monoclinic RbSeH (space group P21/m) was studied in r²SCAN+rVV10, where its energy above the ground-state hull equals 14 meV atom⁻¹, its E_coh equals 2.78 eV per atom and its mass density equals 3.25 g/cm3.

rhombohedral Y4Ag2AuGa (space group R-3m) was studied in r2SCAN, where its average QTAIM atomic volume of Y equals 16.7 Å3, its average QTAIM atomic volume of Ag equals 28.6 Å3, its average QTAIM atomic volume of Au equals 33.1 Å3 and its average QTAIM atomic volume of Ga equals 29.9 Å3.

tetragonal Sc5Co2Sb (space group I4/mcm) was studied in r2SCAN, where its plasma energy ħω_p equals 1.78 eV, its RMS Fermi velocity equals 1.86 ×10⁵ m/s, its figure of merit ρ0λ equals 31.7 ×10⁻¹⁶ Ω m², its smallest principal plasma frequency equals 1.62 eV, its maximum plasma frequency equals 1.85 eV and its ρλ product along the best axis equals 29.2 ×10⁻¹⁶ Ω m².

Within r²SCAN shifted to the HSE06 gap, Mg3ZnO4 (space group Cm) is found to have an optical absorption edge at 1 μm⁻¹ (direct transitions only) of 4.35 eV, a computed E_onset − Eg of 0.03 eV, an optical absorption edge at 10 μm⁻¹ (direct transitions only) of 5.24 eV, a direct contribution to the absorption coefficient at 589 nm of 0.00 per μm and a limiting efficiency of a 0.5-micrometre-thick solar cell based on the direct absorption spectrum of 0.0 %.

Within r2SCAN, Ac2Zn6Si3 (space group P-62m) is found to have a mean atoms-in-molecules (AIM) charge on Ac of 1.57 e, a mean atoms-in-molecules (AIM) charge on Zn of -0.03 e and a mean atoms-in-molecules (AIM) charge on Si of -0.99 e.

Within r²SCAN shifted to the HSE06 gap, monoclinic NaMg3(HAsO4)2(AsO4) (space group C2/c) is found to have an index of refraction along a at a wavelength of 589 nm of 1.67, a refractive index at 589 nm normal to the ab plane of 1.68 and a refractive index n along [010] at λ = 589 nm of 1.71.

monoclinic K2YSbSe4 (space group P2/m) was studied in HSE06, where its computed Eg (direct) equals 2.04 eV, its bandgap calculated with spin–orbit coupling (SOC) equals 1.91 eV and its computed lowest direct energy gap with spin–orbit effects equals 1.96 eV.

When SnI4 (Pa-3) is measured, the volume is 46.07 Å³/atom (diffraction). Within r²SCAN+rVV10, SnI4 (space group P-43m) is found to have a mean atomic volume of 45 Å3/atom.